Calculated properties

Crystal; Symmetry; Case; Functional; Result; experiment
HgAu2SiSSe3; No. 8; -; evGW@r2SCAN; calculated smallest direct gap 1.247 eV; -
BiSr2TlO5; No. 71; -; WC; calculated smallest direct gap 1.840 eV; -
VPO5; No. 135; -; DFT-HSE06; "calculated smallest direct gap 3.418 eV; hole effective mass m_h* harmonically averaged over directions 4.298 m0"; -
n-butane (C4H10); -; -3.6% biaxial strain in the (001) plane, other dimensions held; r2SCAN+D3(BJ); calculated smallest direct gap 7.704 eV; -
RaAs2O6; P-31m; -; DFT-PBEsol; calculated smallest direct gap 3.530 eV; -
AlIn4P3Sb2; No. 44; at 4 GPa; SCAN+rVV10; calculated smallest direct gap 0.475 eV; -
Ca6LiNa2N3Te3; No. 12; -; DFT-HSE06; calculated smallest direct gap 1.170 eV; -
GaBa2O3Br; No. 129; on the lattice of Ba2InO3Br; DD-RSH-CAM; calculated smallest direct gap 3.957 eV; -
Na2CsAs; No. 225; -; evGW0@r2SCAN; calculated smallest direct gap 1.774 eV; -
hexagonal CrSi2; -; +0.75% biaxial strain in the (0001) plane; DFT-r2SCAN; calculated smallest direct gap 0.748 eV; unstrained CrSi2 (P6222): smallest direct gap 0.67 eV (optical absorption)
Pb2STe; No. 160; +1% biaxial strain in the (0001) plane, other dimensions held; DFT-r2SCAN; calculated smallest direct gap 0.907 eV; -
high cristobalite (SiO2); -; -; DFT-HSE06; calculated smallest direct gap 7.198 eV; SiO2 (P42/mnm): optical gap 8.75 eV (single crystal, 290 K, optical absorption threshold)
Li2C2N2TeSe; No. 156; -; DFT-PBEsol; calculated smallest direct gap 3.126 eV; -
Al2Ga2ZnMgO8; No. 44; -; PBE0; "calculated smallest direct gap 6.170 eV; median of the energy distribution of optical transitions 14.14 eV"; -
TiCs2I3Cl3; No. 42; -; DFT-PBEsol; calculated smallest direct gap 0.729 eV; -
TaNaI6; No. 12; -2% biaxial strain in the (010) plane; rev-vdW-DF2; calculated smallest direct gap 0.918 eV; -